Calculated properties

According to DFT-PBEsol, MgZnY (P-62m, hexagonal) has a V/N of 23 Å3/atom.
At the DFT-r2SCAN level, YPt<sub>2</sub>Zn<sub>3</sub> (Imm2, orthorhombic) shows a V/N of 17 Å3/atom.
According to DFT-PBEsol, Be<sub>2</sub>HgSSe<sub>2</sub> (Cmc2<sub>1</sub>, orthorhombic) has a V/N of 19 Å3/atom.
At the DFT-PBEsol level, Ga2AlAs3 (P63mc) shows a V/N of 23 Å3/atom.
At the DFT-r2SCAN level, CdHg4Se4Te (Imm2) shows a V/N of 31 Å3/atom.
At the SevenNet-l3i5 (machine-learned potential) level, Cs4Br2IClF4 (Amm2) shows a V/N of 34 Å3/atom.
At the DFT-HSE06 level, Hf<sub>3</sub>Al<sub>4</sub>B<sub>2</sub> (R32, rhombohedral) shows a V/N of 15 Å3/atom.
At the r²SCAN+D3(BJ) level, AgInGeSe<sub>4</sub> (I-4, tetragonal) (uniaxial strain ε = +1.5% along [001]) shows a V/N of 26 Å3/atom.
According to DFT (LDA), Bi₄Al₃GaO₁₂ (P1̄) has a V/N of 11 Å3/atom.
Experiment gives unstrained SrAuSb (P63/mmc) a volume of 27.40 Å³/atom (diffraction). According to DFT-PBEsol, SrAuSb (P-6m2, hexagonal) (uniaxial strain ε = +0.8% along [11-20]) has a V/N of 27 Å3/atom.
According to MACE-MPA-0 (machine-learned potential), Pd3Ag2Sn (P2/m) has a V/N of 17 Å3/atom.
At the rVV10 level, AsSI (C2/m, monoclinic) shows a V/N of 28 Å3/atom.
As measured, unstrained Ti2N (P42/mnm) has a volume of 12.37 Å³/atom (diffraction). According to DFT-r2SCAN, epsilon-Ti2N (P42/mnm) (-2% biaxial strain in the (110) plane) has a V/N of 12 Å3/atom.
According to MACE-MPA-0 (machine-learned potential), Li<sub>2</sub>In (Cmcm, orthorhombic) has a V/N of 19 Å3/atom.
At the DFT-HSE06 level, Y6Pd2LiHg3 (I4mm) shows a V/N of 24 Å3/atom.
At the DFT-PBEsol level, CaTl<sub>2</sub>I<sub>4</sub> (C2/m, monoclinic) (uniaxial strain ε = -1.2% along [010]) (remark: doubtful) shows a V/N of 40 Å3/atom.